Computed values

With r²SCAN, we obtain for Sc2WC2 (space group #164) a formation energy per atom of -0.51 eV/atom. Calculations on Y3Ru (space group #62) with r²SCAN yield a formation energy per atom of -0.29 eV/atom. Calculations on tistarite (Ti2O3) with r²SCAN yield a theoretical E_gap of 0.00 eV. As measured, it has a band gap of 0.2 eV (corundum, optical conductivity). With r²SCAN, we obtain for HfW7 (space group P4/mmm) an atomic volume of 16.4 Å³/atom.